Calculated properties

With r2SCAN+rVV10, we obtain for orthorhombic CuScInS4 (space group #74) a volume of 20.2 Å³/atom. With HSE06, we obtain for tetragonal Rh2MoO6 (space group #136) a volume of 10.6 Å³/atom. Measurements on Rh2MoO6 (P42/mnm) find a volume of 10.68 Å³/atom (diffraction). Calculations on cubic CsHg2F6 (space group #225) with r2SCAN yield a volume of 19.3 Å³/atom. With r2SCAN+rVV10, we obtain for tetragonal KAgSe2 (space group #127) a volume of 26.9 Å³/atom. With rev-vdW-DF2, we obtain for Ge2AsTe2 (space group R3m) a volume of 26.3 Å³/atom. With r2SCAN, we obtain for orthorhombic Y4C5 (space group #55) a volume of 16.1 Å³/atom. Calculations on tetragonal Mo10Re3Al (space group #123) with r2SCAN yield a volume of 15.3 Å³/atom. Calculations on rhombohedral AgInSe2 (silver indium diselenide) (space group #166) with r2SCAN+rVV10 yield a volume of 22.2 Å³/atom. As measured, AgInSe2 (I-42d) has a volume of 27.00 Å³/atom (diffraction). Calculations on rhombohedral MgSi(BO3)2 (space group #148) with HSE06+D3 yield a volume of 8.0 Å³/atom. Calculations on rhombohedral Zr2Be2C3 (space group #166) with r2SCAN yield a volume of 10.5 Å³/atom. Calculations on trigonal Hf4Te3Se5 (space group #156) with r2SCAN yield a volume of 29.0 Å³/atom. With rev-vdW-DF2, we obtain for rhombohedral Pd3TeSe3 (space group #160) a volume of 20.5 Å³/atom. With r2SCAN, we obtain for orthorhombic PtI2 (platinum diiodide) (space group #53) a volume of 38.6 Å³/atom. Calculations on wurtz-stannite Cu2CdSiS4 with HSE06 yield a volume of 19.5 Å³/atom. As measured, it has a volume of 19.24 Å³/atom (diffraction). Calculations on triclinic Tl3Cu2V2O8 (space group #2) with r2SCAN+U yield a volume of 17.7 Å³/atom. Calculations on orthorhombic AlBO3 (aluminium orthoborate) (space group #61) (treated as non-magnetic) with r2SCAN yield a volume of 7.7 Å³/atom. Experimentally, AlBO3 (R-3c) has a volume of 7.91 Å³/atom (diffraction). With r2SCAN+rVV10, we obtain for tetragonal Ba2AgScO4 (space group #123) a volume of 17.6 Å³/atom. With rev-vdW-DF2, we obtain for beta-As2Te3 (space group R-3m) a volume of 28.2 Å³/atom. Experimentally, As2Te3 (C2/m) has a volume of 28.47 Å³/atom (diffraction). Calculations on Mg4GeP4 (space group P-43m) with r2SCAN yield a volume of 21.8 Å³/atom. With r2SCAN+rVV10, we obtain for orthorhombic perovskite TlCaCl3 (space group Pnma) a volume of 27.3 Å³/atom. Calculations on orthorhombic BaYbHf2O6 (space group #31) with r2SCAN yield a volume of 13.7 Å³/atom. With r2SCAN, we obtain for hexagonal ScHfInN (space group #187) a volume of 16.9 Å³/atom. Calculations on monoclinic TiNb4V3O10 (space group #15) with r2SCAN+U yield a volume of 11.1 Å³/atom. Calculations on tetragonal Li5Sc4WIr4CuSn5 (space group #82) with r2SCANh yield a volume of 16.2 Å³/atom. With r2SCAN, we obtain for Li5CaLaTe2 (space group P4/nmm) (no spin) a volume of 27.6 Å³/atom. With r2SCAN+rVV10, we obtain for ThAsTe2 (space group Cmcm) a volume of 28.7 Å³/atom. Calculations on rhombohedral BaSn3S4 (space group #146) with r2SCAN+rVV10 yield a volume of 28.6 Å³/atom. Calculations on tetragonal TcC (technetium monocarbide) (space group #109) with r2SCAN yield a volume of 9.8 Å³/atom. Calculations on rhombohedral ZnGa3Al3 (space group #146) with PBEsol yield a volume of 16.4 Å³/atom. Calculations on FePd3 (space group R-3m) with r2SCAN yield a volume of 14.4 Å³/atom. With PBEsol, we obtain for tetragonal HfTaSi2AsSe (space group #99) a volume of 16.7 Å³/atom. Calculations on cubic TiOSe (space group #198) with r2SCAN+U yield a volume of 14.4 Å³/atom.